{"formula": "Zn3Fe2GeS8", "sg": "P-421c", "xc": "r2SCAN meta-GGA", "shear modulus [GPa]": 26, "Young's modulus [GPa]": 66}
{"formula": "Sm4Lu2O9 (samarium lutetium oxide)", "sg": "C2/m", "xc": "r2SCANh", "remark": "4f levels left out", "theoretical band gap [eV]": 4.98}
{"formula": "intermetallic ScRhZnAl", "sg": "F-43m", "xc": "r2SCAN meta-GGA", "energy of formation [eV per atom]": -0.66}
{"formula": "Ti2WO7", "sg": "P21/c", "xc": "r2SCAN+rVV10", "net moment [μB per atom]": 0.00}
{"formula": "AlSnO2", "sg": "P21/c", "xc": "r2SCAN+rVV10", "volume [Å³ per atom]": 13.8}
{"formula": "BiGa3O6 (bismuth gallium oxide)", "sg": "Pbcm", "xc": "r2SCAN meta-GGA", "energy of formation [eV per atom]": -1.86}
{"formula": "tetragonal Nb3Si", "xc": "r2SCAN meta-GGA", "volume [Å³ per atom]": 17.0, "expt.": "volume 16.95 Å³/atom (diffraction)"}
{"formula": "Ca3O2 (calcium oxide)", "sg": "Pmmn", "xc": "r2SCAN meta-GGA", "energy of formation [eV per atom]": -2.53}